Sr2Ca3Pt4 (No. 14) | DFT-r2SCAN | N(E_F): 0.36 per eV per atom
BaSr7Ti8O24 (Pm-3m) | DFT-r2SCAN | conduction-band effective mass: 0.70 m_0
CsRb2HfBr8 (P2/m) | r²SCAN+rVV10 | mean atoms-in-molecules (AIM) basin volume for Cs: 40.9 Å^3 | mean atoms-in-molecules (AIM) basin volume for Rb: 26.3 Å^3 | mean atoms-in-molecules (AIM) basin volume for Hf: 12.4 Å^3 | mean atoms-in-molecules (AIM) basin volume for Br: 37.8 Å^3
BaCaMnS3 (No. 63) | r²SCAN+rVV10 | conduction-band density-of-states effective mass: 0.63 m_0 | effective DOS N_c (T = 300 K): 1.3e+19 cm^-3 | ΔE to next CB (same spin): 0.41 eV | hole effective mass m_p*: 3.5 m_0 | hole density-of-states effective mass: 8.0 m_0 | N_V (300 K): 5.6e+20 cm^-3
BaZn2Ga (No. 166) | DFT-r2SCAN | absolute value of eQV_zz/h at the zinc nucleus: 14.0 MHz | highest NQR transition frequency for Zn: 4.20 MHz | principal component of the electric field gradient at the gallium site: 2.37 ×10²¹ V/m² | quadrupole asymmetry parameter for gallium: 0.00 | absolute value of eQV_zz/h at the gallium nucleus: 9.80 MHz | highest NQR transition frequency for Ga: 4.90 MHz
In3IBrCl (P21/m) | r²SCAN+rVV10 | mean atoms-in-molecules (AIM) basin volume for In: 28.4 Å^3 | mean atoms-in-molecules (AIM) basin volume for I: 45.6 Å^3 | mean atoms-in-molecules (AIM) basin volume for Br: 35.5 Å^3 | mean atoms-in-molecules (AIM) basin volume for Cl: 27.8 Å^3
Co2PdPt8 (No. 12) | DFT-r2SCAN | average volume per atom: 15 Å³ per atom
LaCuSnSe3 (No. 63) | r²SCAN+rVV10 | principal component of the electric field gradient at the lanthanum site: -3.84 ×10²¹ V/m² | quadrupole asymmetry parameter for lanthanum: 0.41 | absolute value of eQV_zz/h at the lanthanum nucleus: 19.1 MHz | highest NQR transition frequency for La: 4.03 MHz | principal component of the electric field gradient at the copper site: 0.69 ×10²¹ V/m² | quadrupole asymmetry parameter for copper: 0.66
Sr4RhSn (No. 15) | DFT-r2SCAN | first-neighbor distance r(Sr–Rh): 3.11 Å | first-neighbor distance r(Sr–Sn): 3.42 Å
La2Pt4InGa3 (No. 115) | DFT-r2SCAN | N(E_F): 0.70 per eV per atom
Cu3(PO4)2·H2O (C2/c) | r²SCAN+U | T_CW: -24 K
Sc3GaO (Pm-3m) | DFT-r2SCAN | E_form: -1.6 eV/atom
Ca2RhPtN (P4/mmm) | DFT-r2SCAN | CIE 1976 lightness: 82 | CIELAB a*: 1 | b* coordinate in CIELAB colour space: 8 | C*_ab: 8
Y3RhPd2In2Sn (No. 38) | DFT-r2SCAN | ω_p: 3.31 eV | rms electron group velocity at E_F: 3.52 ×10⁵ m/s | ρ_0λ product: 18.3 ×10⁻¹⁶ Ω m² | lowest free-carrier plasma energy: 2.68 eV | largest principal plasma frequency: 4.15 eV | ρλ product along the best axis: 11.0 ×10⁻¹⁶ Ω m²
Rb3U2NpO9 (No. 164) | r²SCAN+U | mean atoms-in-molecules (AIM) basin volume for Rb: 22.1 Å^3 | mean atoms-in-molecules (AIM) basin volume for U: 15.3 Å^3 | mean atoms-in-molecules (AIM) basin volume for Np: 15.1 Å^3 | mean atoms-in-molecules (AIM) basin volume for O: 14.6 Å^3
Mg4In7Sn (No. 2) | DFT-r2SCAN | calculated bandgap: 0.0 eV
La3ZnN (No. 62) | r²SCAN+rVV10 | reflectance at a wavelength of 450 nm: 52 % | reflectance at a wavelength of 550 nm: 57 % | reflectance at a wavelength of 633 nm: 56 % | reflectance at a wavelength of 650 nm: 56 %
SrAu4Sn6 (No. 121) | DFT-r2SCAN | ω_p: 2.81 eV | rms electron group velocity at E_F: 5.44 ×10⁵ m/s | ρ_0λ product: 37.4 ×10⁻¹⁶ Ω m² | lowest free-carrier plasma energy: 2.26 eV | largest principal plasma frequency: 3.05 eV | ρλ product along the best axis: 31.3 ×10⁻¹⁶ Ω m²
MnInSn2Se4 (No. 10) | r²SCAN+rVV10 | (ρλ)_max (worst transport axis): 63.2 ×10⁻¹⁶ Ω m²
C10H10Cl2N2O2 (P21) | r²SCAN+rVV10 | number of 2p electrons per carbon atom in filled states: 2.7 | occupied C 2p band center relative to the valence band maximum: -5.52 eV | number of 1s electrons per hydrogen atom in filled states: 0.7 | occupied H 1s band center relative to the valence band maximum: -6.13 eV | number of 2p electrons per oxygen atom in filled states: 4.4 | occupied O 2p band center relative to the valence band maximum: -4.69 eV
ferroelectric perovskite CdTiO3 (No. 33) | DFT-r2SCAN | c-axis electron effective mass: 1.3 m_0 | m_e* along a: 1.8 m_0 | electron effective mass along the b axis: 1.8 m_0
hexagonal GaTe (No. 194) | DFT-HSE06 | calculated E_g (direct): 1.48 eV | calculated SOC-corrected band gap: 0.78 eV | calculated minimum direct band gap with spin-orbit coupling: 1.38 eV [measured: GaTe (P63/mmc): smallest direct gap 1.45 eV (film, optical transmission)]
CaZnOSe (No. 36) | DFT-r2SCAN | principal component of the electric field gradient at the selenium site: -9.26 ×10²¹ V/m² | quadrupole asymmetry parameter for selenium: 0.21
K3Mn2Cl7 (I4/mmm) | r²SCAN+U+rVV10 | electron mass m* in the basal (ab) plane: 2.7 m_0